{"formula": "Sr4Ni3As", "sg": "Pmm2", "case": "on the lattice of Sr4Ni3P", "xc": "HSE06", "calculated band gap [eV]": 0.00}
{"formula": "Ag2ZrCl6", "sg": "R-3", "xc": "rev-vdW-DF2", "remark": "without LO-TO splitting", "highest zone-center phonon frequency [cm⁻¹]": 317}
{"formula": "FeGe2", "sg": "I4/mcm", "case": "+2% uniaxial strain along [100]", "xc": "PBEsol", "net magnetic moment [μB per atom]": 0.37}
{"formula": "ZrNi7", "sg": "P-6m2", "xc": "PET-OMat-S (machine-learned potential)", "elastic constant C44 [GPa]": 54.92, "Poisson's ratio (Hill average)": 0.347, "longitudinal speed of sound in a polycrystal [km/s]": 5.504, "transverse speed of sound in a polycrystal [km/s]": 2.666, "elastic Debye temperature [K]": 390.4}
{"formula": "Rh3Ni5", "sg": "I-4m2", "xc": "r²SCAN", "remark": "doubtful", "volume [Å³ per atom]": 12.0}
{"formula": "VMnFeGa", "sg": "F-43m, No. 216", "case": "[111] axis strained uniaxially by +3.6%", "xc": "r²SCAN", "remark": "doubtful", "calculated band gap [eV]": 0.00}
{"formula": "C6HBr2N3O6", "sg": "C2", "xc": "r2SCAN+rVV10", "volume [Å³ per atom]": 13.6, "lab value": "volume 14.61 Å³/atom (296 K, diffraction)"}
{"formula": "Ta3CrW2C3", "sg": "P3m1, No. 156", "xc": "PBEsol+DMFT", "largest lasting moment of a d shell in the paramagnet [μB]": 0.267, "largest instantaneous moment of a d shell [μB]": 1.958, "mass enhancement of the quasiparticles": 1.109}
{"formula": "YIr2Zn3", "sg": "P6/mmm, No. 191", "xc": "HSE12s+SOC", "volume [Å³ per atom]": 16.9}
{"formula": "ScCrC2", "sg": "P4/nmm", "xc": "WC", "density of states within about 0.2 eV of the Fermi level [states/eV per atom]": 0.545}
{"formula": "Mg2IrRhZn4", "sg": "Amm2", "xc": "r²SCAN", "density of states within about 0.2 eV of the Fermi level [states/eV per atom]": 0.307}
{"formula": "ThSi2-type YSi2", "case": "ε_biax = +2.4% in the (001) plane", "xc": "r2SCAN-L", "calculated band gap [eV]": 0.00, "lab value": "unstrained YSi2 (phase not stated): band gap 0 eV (metallic, no gap)"}
{"formula": "La2Ir3PdSi4", "sg": "P-4m2", "xc": "SevenNet-0 (machine-learned potential)", "lowest optical phonon at the zone centre (negative if imaginary) [cm⁻¹]": 49.09}
{"formula": "ordered GeSe0.5Te0.5", "sg": "Cm, No. 8", "xc": "rev-vdW-DF2", "hole mass (harmonic mean over directions) [m_e]": 0.419, "shear modulus (Hill average) [GPa]": 15.66, "Young's modulus (Hill average) [GPa]": 39.51, "median energy of the optical transitions [eV]": 2.219, "Poisson's ratio (Hill average)": 0.262}
{"formula": "Ni2CuAl5", "sg": "P2, No. 3", "case": "in the Ni2AgAl5 lattice", "xc": "r²SCAN", "density of states within about 0.2 eV of the Fermi level [states/eV per atom]": 0.317}
{"formula": "Al2Ga2S5Se", "sg": "C2", "xc": "r²SCAN", "mean electron effective mass [electron masses]": 0.46}
{"formula": "Zr3NiGe2Si2", "sg": "Pmm2, No. 25", "case": "under an applied pressure of 10 GPa", "xc": "PBEsol", "volume [Å³ per atom]": 15.7}
{"formula": "YAlGeO5", "sg": "Pbam", "case": "+4.5% biaxial strain in the (010) plane", "xc": "LDA", "calculated smallest direct gap [eV]": 3.668}
{"formula": "Y3GaO6", "sg": "Cmc21", "xc": "LDA", "remark": "doubtful", "hole mass (harmonic mean over directions) [m_e]": 1.847}
{"formula": "TaNbVWTe8", "sg": "Cm", "case": "+4.5% biaxial strain in the (100) plane, other dimensions held", "xc": "r2SCAN+rVV10", "density of states within about 0.4 eV of the Fermi level [states/eV per atom]": 0.427, "spin polarisation near the Fermi level [%]": 1.81, "largest spin moment on one atom [μB]": 1.858, "energy relative to the unstrained cell [meV/atom]": 43.33, "mean in-plane stress, positive in tension [GPa]": 5.209}
{"formula": "CrCo2Te4", "sg": "C2/m, No. 12", "case": "in the CrRh2Te4 lattice", "xc": "v2-sregTM", "calculated band gap [eV]": 0.00}
{"formula": "Zr6PdSe2", "sg": "P-62m, No. 189", "case": "under an applied pressure of 10 GPa", "xc": "vdW-DF3-opt2", "volume [Å³ per atom]": 18.5}
{"formula": "Fe3CoPtNi5", "sg": "Pm", "xc": "PBEsol", "net magnetic moment [μB per atom]": 1.35}
{"formula": "TiAlO3", "sg": "Pnma, No. 62", "case": "ε_biax = +4.5% in the (001) plane", "xc": "PBEsol", "density of states within about 0.4 eV of the Fermi level [states/eV per atom]": 0.437, "spin polarisation near the Fermi level [%]": 97.35, "largest spin moment on one atom [μB]": 0.905, "energy relative to the unstrained cell [meV/atom]": 44.23, "mean in-plane stress, positive in tension [GPa]": 16.55}
{"formula": "Cd5Mg3Se6Te2", "sg": "R3m, No. 160", "xc": "r²SCAN", "density [g/cm³]": 4.808, "mean distance to the nearest neighbour [Å]": 2.653, "lattice constant a [Å]": 4.366, "lattice constant c [Å]": 85.60, "mean distance from the Mg site to its 4 nearest neighbours [Å]": 2.633}
{"formula": "WGe4C5", "sg": "R3m, No. 160", "xc": "r²SCAN", "volume [Å³ per atom]": 12.2}
{"formula": "Ca2MgMoO6", "sg": "P-1, No. 2", "case": "in the Sr2MgMoO6 lattice", "xc": "PBE0", "calculated band gap [eV]": 4.38}
{"formula": "FeSeO", "sg": "P2_1/c, No. 14", "case": "under an applied pressure of 20 GPa", "xc": "PBEsol", "volume [Å³ per atom]": 10.7}
{"formula": "Mn2Ti2CSi2", "sg": "I4/mmm, No. 139", "xc": "r²SCAN", "remark": "doubtful", "elastic constant C13 [GPa]": 50.30, "elastic constant C33 [GPa]": 268.2, "elastic constant C44 [GPa]": 62.70, "Poisson's ratio (Hill average)": 0.363, "longitudinal speed of sound in a polycrystal [km/s]": 6.388, "transverse speed of sound in a polycrystal [km/s]": 2.960}
{"formula": "Mo2WPt6Cu3", "sg": "Cmmm", "case": "-2% biaxial strain in the (001) plane", "xc": "r²SCAN", "longest distance from W to its first shell of neighbours [Å]": 2.742, "strain normal to the (001) plane [%]": 2.298}
{"formula": "RbAuS2O8", "sg": "P-1, No. 2", "xc": "r²SCAN", "formation energy [eV per atom]": -1.37}
{"formula": "AsCl3", "sg": "R-3", "case": "at 1.5 GPa", "xc": "r2SCAN+D3(BJ)", "calculated band gap [eV]": 3.81}